Computed values

Y<sub>3</sub>Co<sub>2</sub>Zn (space group P4/mmm, #123) was studied in MACE-MPA-0 (machine-learned potential), where its cell volume per atom equals 20.2 A^3/atom.
Within r²SCAN, Ca<sub>4</sub>As<sub>2</sub>BrI (space group R-3m, #166) is found to have a cell volume per atom of 29.7 A^3/atom.
Within HSE12s+SOC, Ba<sub>2</sub>CoAgC (space group P4/mmm, #123) (at 1.5 GPa) (remark: doubtful: the cells may be in different spin or electronic states, so their differences needn't come from the stated change) is found to have a cell volume per atom of 24.3 A^3/atom.
Na<sub>2</sub>LaBiSe<sub>4</sub> (space group P2/m, #10) was studied in r²SCAN+SOC, where its cell volume per atom equals 27.8 A^3/atom.
Within PET-OMAD-S (machine-learned potential), Ca2MgNSb (space group P4/mmm) is found to have a cell volume per atom of 20.2 A^3/atom.
MgSiAsP (space group I2<sub>1</sub>2<sub>1</sub>2<sub>1</sub>, #24) was studied in GGA-PBEsol, where its cell volume per atom equals 21.9 A^3/atom.
YGeS (space group P4/nmm) was studied in GGA-PBEsol, where its cell volume per atom equals 20.2 A^3/atom.
Within r²SCAN, ScGaN<sub>2</sub> (space group P3m1, #156) (-4.5% uniaxial strain along [1-100]) is found to have a cell volume per atom of 12.8 A^3/atom.
Within PBEsol+U, Cu2ZnHfS4 (space group I-42m) (+1.6% biaxial strain in the (001) plane) is found to have a cell volume per atom of 19.2 A^3/atom.
Within vdW-DF-cx, TlBiO<sub>4</sub> (space group Cmmm, #65) (remark: doubtful: the cells may differ in a second way, such as a distortion that only some of them made, so their differences needn't come from the stated change) is found to have a cell volume per atom of 14.6 A^3/atom.
RhAsSe (space group P2<sub>1</sub>3, #198) (at 5 GPa) was studied in PET-OMAD-S (machine-learned potential), where its cell volume per atom equals 16.7 A^3/atom.
Within r²SCAN+SOC, TiNb<sub>2</sub>Ru<sub>3</sub> (space group P4/mmm, #123) is found to have a cell volume per atom of 15.3 A^3/atom.
Within GGA-PBEsol, Nb<sub>2</sub>AgC (space group P6<sub>3</sub>/mmc, #194) is found to have a cell volume per atom of 14.8 A^3/atom.
Within GGA-PBEsol, CuZnAs (space group P6<sub>3</sub>mc, #186) (+2.4% biaxial strain in the (11-20) plane) is found to have a cell volume per atom of 17.9 A^3/atom.
Zn4SSeTe2 (space group Amm2, No. 38) was studied in Stillinger-Weber (force field), where its cell volume per atom equals 24.9 A^3/atom.
Within r²SCAN, HfZr<sub>3</sub>Zn<sub>2</sub>N<sub>2</sub> (space group Cm, #8) is found to have a cell volume per atom of 15.9 A^3/atom.
Within SevenNet-l3i5 (machine-learned potential), Na2CuAs (space group Cmcm) (-2% uniaxial strain along [001]) is found to have a cell volume per atom of 21.1 A^3/atom.
When unstrained ZnSe (F-43m) is measured, the volume is 22.76 Å³/atom (diffraction). zinc(II) selenide (ZnSe) (-1.5% uniaxial strain along [001]) was studied in PET-OMat-S (machine-learned potential), where its cell volume per atom equals 23.5 A^3/atom.
Within GGA-PBEsol, Si3Sn (space group Pm-3m) is found to have a cell volume per atom of 17.8 A^3/atom.
Within r²SCAN, Al2Te3 (space group Imm2) is found to have a cell volume per atom of 32.7 A^3/atom.
Within r²SCAN, LuBiO<sub>4</sub> (space group P2/c, #13) is found to have a cell volume per atom of 12.7 A^3/atom.
In experiments on HfO2 (P21/c), the volume is 11.53 Å³/atom (diffraction). Within r²SCAN, t-hafnia is found to have a cell volume per atom of 11.1 A^3/atom.
Within HSE, Mg<sub>5</sub>S<sub>4</sub>Se (space group C2/m, #12) is found to have a cell volume per atom of 18.1 A^3/atom.
YZnGa (space group P63mc) (at 8 GPa) was studied in MS-B86bl, where its cell volume per atom equals 18.4 A^3/atom.
LaPtBr (space group P-3m1) was studied in PET-OMat-S+D3(BJ) (machine-learned potential), where its cell volume per atom equals 28.9 A^3/atom.
Experimentally, NiP2 (C2/c) has a volume of 14.50 Å³/atom (diffraction). Within PET-OMAD-S (machine-learned potential), monoclinic nickel diphosphide is found to have a cell volume per atom of 14.3 A^3/atom.
K<sub>3</sub>ClBr<sub>2</sub> (space group P-3m1, #164) (at 1.5 GPa) was studied in PET-MAD-S 1.6 (machine-learned potential), where its cell volume per atom equals 31.8 A^3/atom.
CaVO<sub>2</sub>H (space group P4/mmm, #123) was studied in r²SCAN (remark: not the ground state; doubtful), where its cell volume per atom equals 10.2 A^3/atom.
In the lab, unstrained CaO (Fm-3m) shows a volume of 13.94 Å³/atom (298 K, diffraction). Within LDA, rock-salt CaO (space group Fm-3m) (+1.6% biaxial strain in the (111) plane) is found to have a cell volume per atom of 13.3 A^3/atom.
LaMnSi<sub>3</sub> (space group Fmm2, #42) was studied in HSE, where its cell volume per atom equals 17.3 A^3/atom.
YBiO<sub>3</sub> (space group R3c, #161) was studied in CAM-B3LYP, where its cell volume per atom equals 16.8 A^3/atom.
InBSb<sub>2</sub> (space group C222, #21) was studied in GGA-PBEsol, where its cell volume per atom equals 21.8 A^3/atom.